LaSc2Al2 (space group P4/mbm) by DFT (r2SCAN) -> unit-cell parameter a 8.606 Å, unit-cell parameter c 3.099 Å, calculated density 4.091 g/cm3, avg. NN distance rNN 2.962 Å, minimum nearest-neighbour distance 2.927 Å
alpha-tungstic oxide (space group P4/nmm) by DFT (r2SCAN) -> unit-cell parameter a 5.327 Å, calculated density 6.869 g/cm3; vs experimental value: a = 5.25, c = 3.915 Å (α (tetragonal), phase stable 720 to 900 C); WO3 (P21/c): density 7.16 g/cm³ (crystalline, approximate)
NaSeAsS (space group Cc) by DFT (r2SCAN) -> unit-cell parameter a 12.99 Å, lattice constant b 5.788 Å, unit-cell parameter c 5.761 Å
bismuth selenide iodide (space group Pnma), Te_I defect, 1 in every 8 substituted by DFT (r2SCAN) -> unit-cell parameter a 8.985 Å, lattice constant b 4.272 Å, unit-cell parameter c 10.90 Å, mean dopant–neighbour distance over the 2 closest atoms 3.130 Å, relative change in volume per atom -0.466 %
KNaLaTaO5 (space group P4/nmm) by hybrid DFT (HSE06) -> unit-cell parameter a 5.800 Å, unit-cell parameter c 8.322 Å
BaAgCrTe3 (space group P21/m), Na_Ba defect, 1 in every 4 substituted by DFT (r2SCAN) -> unit-cell parameter a 8.419 Å, lattice constant b 4.275 Å, unit-cell parameter c 10.11 Å, mean dopant–neighbour distance over the 15 closest atoms 3.820 Å, relative change in volume per atom -1.677 %
barium nickel trioxide (space group P63mc) by DFT-PBEsol -> unit-cell parameter a 5.587 Å, unit-cell parameter c 4.791 Å; vs experimental value: a = 5.631, c = 4.808 Å (diffraction)
Sn5Se7 (space group C2/m), Bi_Sn defect (site 3 of 3), 6.67% Bi-doped by DFT (r2SCAN) -> unit-cell parameter a 13.36 Å, lattice constant b 4.044 Å, unit-cell parameter c 12.66 Å, mean dopant–neighbour distance over the 3 closest atoms 2.784 Å, relative change in volume per atom -0.377 %
beta-beryllia, Pt_Be defect, 6.25% Pt-doped by DFT-PBEsol -> unit-cell parameter a 4.734 Å, unit-cell parameter c 2.723 Å, mean dopant–neighbour distance over the 4 closest atoms 2.060 Å, relative change in volume per atom 6.873 %
Fe4Pd5 (space group I4/mmm) by DFT (r2SCAN) -> unit-cell parameter a 7.930 Å, unit-cell parameter c 3.976 Å
ZnGa2S4 (space group P-42m), Cd substituting for Zn, 1 in 4 by DFT (r2SCAN) -> unit-cell parameter a 5.202 Å, unit-cell parameter c 5.478 Å, mean dopant–neighbour distance over the 4 closest atoms 2.506 Å, relative change in volume per atom 2.244 %
Ta3PbS6 (space group P63/mcm), Nb_Ta defect (site 1 of 2), 1 in every 12 substituted by DFT (r2SCAN) -> unit-cell parameter a 5.809 Å, unit-cell parameter c 14.94 Å, mean dopant–neighbour distance over the 6 closest atoms 2.505 Å, relative change in volume per atom 0.027 %
gallium(III) antimonide, S_Sb defect, 1 in every 16 substituted by DFT-PBEsol -> unit-cell parameter a 6.095 Å, mean dopant–neighbour distance over the 4 closest atoms 2.509 Å, relative change in volume per atom -0.875 %
Co4PdNi (space group P3m1) by DFT-PBEsol -> unit-cell parameter a 2.533 Å, unit-cell parameter c 12.13 Å, calculated density 9.873 g/cm3, avg. NN distance rNN 2.433 Å, minimum nearest-neighbour distance 2.404 Å
InGa2N3 (space group Pmn21), Cd_In defect, 1 in every 4 substituted by DFT (r2SCAN) -> unit-cell parameter a 3.263 Å, lattice constant b 10.06 Å, unit-cell parameter c 4.658 Å, mean dopant–neighbour distance over the 4 closest atoms 2.217 Å, relative change in volume per atom 0.320 %
Sn2BiTaO6 (space group R3) by r2SCAN+rVV10 -> unit-cell parameter a 5.546 Å, unit-cell parameter c 19.90 Å